Calculated properties

r2SCAN meta-GGA gives silver indium selenide (AgInSe₂) (R3̄m) (with the lattice vectors of AgBiSe₂) a calculated band gap Eg of 0.00 eV. In the lab, unstrained AgInSe2 (chalcopyrite, I-42d) shows a band gap of 1.24 eV (300 K).

DFT (PBEsol) predicts that CoLi₃Pt₁₂ (P4/mmm) has a calculated band gap Eg of 0.00 eV.

rSCAN gives As₅B₂In₃ (Imm2) a calculated band gap Eg of 0.17 eV.

TM gives AgAuAl (Cmmm) a calculated band gap Eg of 0.00 eV.

DFT (PBEsol) gives Ag₂AuBa₃Mg₆Pt₃ (Fmm2) (-1.5% equibiaxial strain in (010)) a calculated band gap Eg of 0.00 eV.

r2SCAN meta-GGA predicts that CrPt6Al (P4/mmm) has a calculated band gap Eg of 0.00 eV.

DFT (PBEsol) gives Ca3GeO (Imma) (remark: doubtful: the gap is so narrow that the bands may be crossed or inverted) a calculated band gap Eg of 0.04 eV. Experimentally, it has a band gap of 0.8 eV (powder, diffuse reflectance).

PBE0 predicts that C₁₀H₅Cl₂NO₂ (P1̄) (at a pressure of 2 GPa) has a calculated band gap Eg of 4.42 eV.

DFT (PBEsol) predicts that BPt₆Y₂ (Fm3̄m) has a calculated band gap Eg of 0.00 eV.

HSE06 hybrid DFT gives CrF₄Sr (I4/mcm) (↑↓↑↓ spin stacking of (101) planes) a calculated band gap Eg of 4.66 eV.

HSE06 hybrid DFT gives CCrNTi₃ (Amm2) (parallel spin configuration) a calculated band gap Eg of 0.00 eV.

HSE06 hybrid DFT gives Au₂Cs₄PSb (Amm2) a calculated band gap Eg of 1.58 eV.

HSE06 hybrid DFT predicts that Au₈InSn₂ (C2/m) (-2.25% (001) biaxial strain, out-of-plane dimension fixed) has a calculated band gap Eg of 0.00 eV.

DD-RSH-CAM predicts that Cu₂Rb₂STe (Amm2) (uniaxially strained by +1.5% along [010]) has a calculated band gap Eg of 3.46 eV.

MS1 predicts that Hg₂S₃SeZn₂ (R3m) has a calculated band gap Eg of 0.49 eV.

DFT (PBEsol) gives Fe₇Ni₂ (P3̄1m) (remark: doubtful: the cell isn't fully relaxed) a calculated band gap Eg of 0.00 eV.

HSE06 hybrid DFT predicts that Cd₂La₅Sn (I4/mcm) has a calculated band gap Eg of 0.00 eV.

HSE06 hybrid DFT predicts that AsO₄Ta (Cmc2₁) has a calculated band gap Eg of 4.06 eV.

DSH gives C₄H₄O₂ (P1̄) a calculated band gap Eg of 7.62 eV.

DFT-LDA gives Mo₁₅Ta (Pm3̄m) a calculated band gap Eg of 0.00 eV.

HSE06 hybrid DFT gives Li₂MnO₆Te (R3) (magnetic moments in a 120° spiral) a calculated band gap Eg of 2.89 eV.

HSE06+D3 predicts that Br₂ClTi (Amm2) (+1% (100) biaxial strain, out-of-plane dimension fixed) has a calculated band gap Eg of 1.71 eV.

LDA+U gives IrNi2AgO6 (R3) a calculated band gap Eg of 0.00 eV.

revM06 predicts that Cd₃MgS₆Zn₂ (P3m1) (-2% equibiaxial strain in (112̄0)) has a calculated band gap Eg of 3.96 eV.